{"compound": "AlBe₄Ru", "space_group": "F4̄3m, no. 216", "method": "DFT (r2SCAN)", "logarithmic mean energy of the phonons that couple in r2SCAN [meV]": 39.5, "London penetration depth without defects in r2SCAN [nm]": 46, "coherence length without defects in r2SCAN [nm]": 875, "product of λ and the phonons' mean square energy in r2SCAN [meV²]": 1026}
{"compound": "beta-Y2Si2O7", "space_group": "C2/m", "system": "temperature: 300", "experiment": "thermal conductivity = 5.4 W/(m K) (295 K)", "method": "hybrid DFT (HSE06)", "lattice thermal conductivity in its best direction at 300 K by the Boltzmann equation in HSE06 [W/(m K)]": 11.50, "mean lattice thermal conductivity with one isotope of each element at 300 K by the Boltzmann equation in HSE06 [W/(m K)]": 9.32, "share of the heat-carrying phonons' scattering that is by four-phonon collisions at 300 K by the Boltzmann equation in HSE06 [%]": 14.3, "free path beyond which half of the heat is carried at 300 K by the Boltzmann equation in HSE06 [nm]": 46.8, "lattice thermal conductivity along a at 300 K by the Boltzmann equation in HSE06 [W/(m K)]": 11.49, "lattice thermal conductivity along b at 300 K by the Boltzmann equation in HSE06 [W/(m K)]": 7.18}
{"compound": "InNbO2F", "space_group": "P4/mmm", "method": "G₀W₀@r²SCAN", "narrowing of the bands at the Fermi level by G0W0 from r2SCAN [%]": 2, "occupied bandwidth by G0W0 from r2SCAN [eV]": 1.11, "quasiparticle weight Z at the Fermi level by G0W0 from r2SCAN": 0.58}
{"compound": "Al₄Os₈Ge₃Si₆", "space_group": "Cc, no. 9", "method": "DFT (r2SCAN)", "theoretical band gap [eV]": 0.78}
{"compound": "CdHg₂Er", "space_group": "Fm3̄m, no. 225", "method": "DFT-LDA", "remark": "4f moments left out", "net magnetic moment [μB/atom]": 0.00}
{"compound": "BaTeO₃", "space_group": "P4₁, no. 76", "experiment": "BaTeO3 (P21/m): volume = 18.76 Å³/atom (diffraction)", "method": "DFT (r2SCAN)", "volume [Å³/atom]": 19.5}
{"compound": "In2GaO4", "space_group": "Fd-3m", "method": "DFT (r2SCAN)", "shear modulus [GPa]": 50, "Young's modulus [GPa]": 136}
{"compound": "NiWO(PO4)2", "space_group": "Pnma", "method": "HSE06, on the structure from r²SCAN+U, of the electrons alone, at long wavelengths", "birefringence": 0.154, "refractive index": 1.779}
{"compound": "Al₃ZnGeN₅", "space_group": "P1, no. 1", "method": "DFT (r2SCAN)", "electronic permittivity": 4.67, "lowest optical vibration at Γ [cm⁻¹]": 156, "highest vibration at Γ, with the longitudinal shift [cm⁻¹]": 880, "mean frequency of the polar vibrations [cm⁻¹]": 543}
{"compound": "Mo₂ZnO₄", "space_group": "Fd3̄m, no. 227", "method": "r²SCAN+U", "largest atomic moment [μB]": 1.74, "magnetisation [T]": 0.00, "lead of parallel spins over the best other order [meV per magnetic atom]": -226}
{"compound": "Nb₃La₂O₉", "space_group": "Imma, no. 74", "method": "DFT (PBEsol)", "formation energy [eV/atom]": -2.97}
{"compound": "SbBO₆Te", "space_group": "P31c, no. 159", "system": "wavelength: 1064", "method": "at 1064 nm, r²SCAN carried to HSE06's gap by Miller's rule", "largest phase-matched effective d at 1064 nm [pm/V]": 4.78, "phase-matched d²/n³ at 1064 nm [pm²/V²]": 3.22, "powder's d at 1064 nm [pm/V]": 6.25, "largest d for like polarisations at 1064 nm [pm/V]": 8.32}
{"compound": "chalcopyrite SnMgAs₂", "space_group": "I4̄2d, no. 122", "method": "r²SCAN+rVV10", "theoretical band gap [eV]": 1.01}
{"compound": "HfY₂O₅", "space_group": "C2/c, no. 15", "system": "(310) face", "method": "DFT (r2SCAN)", "surface energy [J/m2]": 0.99}
{"compound": "HgAsO₂", "space_group": "P2₁/c, no. 14", "method": "r²SCAN+rVV10", "theoretical band gap [eV]": 2.03}
{"compound": "Pr2Zn4AsSe3S2", "space_group": "R3m", "system": "(11-20) surface", "method": "DFT (PBEsol)", "surface energy [J/m2]": 0.63}
{"compound": "BaTe3", "space_group": "P-421m", "system": "temperature: 600, bands: hse06, carriers: holes, doping: 19", "method": "strained cells' levels (r²SCAN, without spin-orbit coupling)", "holes' deformation potential [eV]": 1.7}
{"compound": "K2AgAlSb2", "space_group": "Ibam", "method": "DFT (r2SCAN)", "shear modulus [GPa]": 14, "Young's modulus [GPa]": 36}
{"compound": "Zn₂AgKAs₂Se₆", "space_group": "I222, no. 23", "method": "DFT (r2SCAN)", "formation energy [eV/atom]": -0.56}
{"compound": "Sr2CaSbO6", "space_group": "P21/c", "method": "Meep, on r²SCAN", "wire-grid extinction ratio at 193 nm [dB]": 11.5, "wire-grid transmittance at 193 nm [%]": 52}
{"compound": "Mo₄Cs₂O₁₃", "space_group": "R3, no. 146", "method": "r²SCAN+U", "bulk modulus [GPa]": 35}
{"compound": "AlGaHgSiAs₄", "space_group": "P4̄2₁m, no. 113", "method": "r²SCAN+rVV10", "volume [Å³/atom]": 23.1}
{"compound": "MgRb₂Cl₄", "space_group": "Pnma, no. 62", "method": "DFT (r2SCAN)", "formation energy [eV/atom]": -2.20}
{"compound": "GaSiPN₄", "space_group": "I2₁2₁2₁, no. 24", "method": "DFT (r2SCAN)", "shear modulus [GPa]": 138, "Young's modulus [GPa]": 350}